| Compound | Space group | System | Method | Remark | Result | experiment |
|---|---|---|---|---|---|---|
| alpha-silver antimony sulfide | C2/c | temp. 300 K | r2SCAN | - | lattice thermal conductivity κ<sub>L</sub> in the a direction 0.88 W m-1 K-1; phonon thermal conductivity along b 0.58 W m-1 K-1; c-axis lattice thermal conductivity 0.82 W m-1 K-1 | AgSbS2 (alloy, Fm-3m): thermal conductivity 0.4 W/(m K) (300 K); AgSbS2 (phase not stated): thermal conductivity 0.5 W/(m K) (298 K) |
| ScFeBa<sub>2</sub>O<sub>6</sub> | Fm-3m | temp. 600 K | r2SCAN+U | - | κ<sub>ph</sub> 4.1 W m-1 K-1; lattice thermal conductivity without isotope scattering 4.1 W m-1 K-1; lattice thermal conductivity at a crystallite size of 100 nm 3.2 W m-1 K-1; thermal diffusivity due to phonons 1.3 mm²/s; volumetric heat capacity at constant volume 3.06 MJ/(m³ K); mode-heat-capacity-weighted average anharmonic linewidth as a percentage of frequency 3.9 | - |
| CrAuSe<sub>2</sub> | R-3m | - | r2SCAN | - | net magnetization 0.00 μB/atom | - |
| Pd3In | Pm-3m | - | r2SCAN | - | mean vibrational wavenumber of the Pd sublattice 127 1/cm; mean vibrational wavenumber of the In sublattice 123 1/cm | - |
| PtZnSr<sub>3</sub>O<sub>6</sub> | R-3c | free holes | r2SCAN+SOC | - | thermoelectric power (TEP) at 300 K with doping of 1e+18 per cubic centimetre 736 μV K⁻¹; thermoelectric power (TEP) at 300 K with doping of 1e+19 per cubic centimetre 537 μV K⁻¹; thermoelectric power (TEP) at 300 K with doping of 1e+20 per cubic centimetre 340 μV K⁻¹; thermoelectric power (TEP) at 300 K with doping of 1e+21 per cubic centimetre 146 μV K⁻¹ | - |
| YCo4B | P6/mmm | - | r2SCAN | without LO-TO splitting | maximum zone-center phonon frequency (no LO-TO splitting) 618 1/cm | - |
| Hf<sub>2</sub>N<sub>2</sub>S | Immm | - | r2SCAN | - | NN Hf–N separation 2.12 Å; NN Hf–S separation 2.65 Å | - |
| dizirconium silicide | I4/mcm | - | r2SCAN | - | ħΩ_p 3.5 eV; root-mean-square Fermi velocity 0.46 ×10⁶ m/s; DOS at E<sub>F</sub> summed over both spin channels 0.43 per eV per atom; EPC constant λ 0.23; transport electron-phonon coupling constant 0.24; phonon energy ħω where cumulative λ<sub>tr</sub>(ω) reaches λ<sub>tr</sub>/2 21 meV | - |
| orthorhombic lanthanum titanium trioxide | - | - | r2SCAN+U | - | largest phonon frequency in the Brillouin zone 656 1/cm; average phonon frequency ⟨ω⟩ 309 1/cm; Debye temperature from the mean phonon frequency 593 K; widest gap in the phonon density of states 72 1/cm; vibrational energy at 0 K 57.5 meV/atom; heat capacity per unit mass at constant volume and 298 K 0.432 J/(g K) | - |
| Ca<sub>3</sub>BaF<sub>8</sub> | Pm-3m | temp. 300 K | r2SCAN | - | ω at 50% κ<sub>ph</sub> accumulation 60 1/cm; ω at 90% κ<sub>ph</sub> accumulation 194 1/cm | - |
| α-iron orthosilicate | - | - | r2SCAN+U | - | NN Si–O separation 1.63 Å; NN Fe–O separation 2.06 Å | - |
| InSc<sub>3</sub>S<sub>6</sub> | R3 | - | r2SCAN | - | powder d<sub>eff</sub> 7.80 pm/V; largest nonlinear optical coefficient d with fundamental and second harmonic polarised in the same direction 9.58 pm/V; Miller δ 0.028 pm/V | - |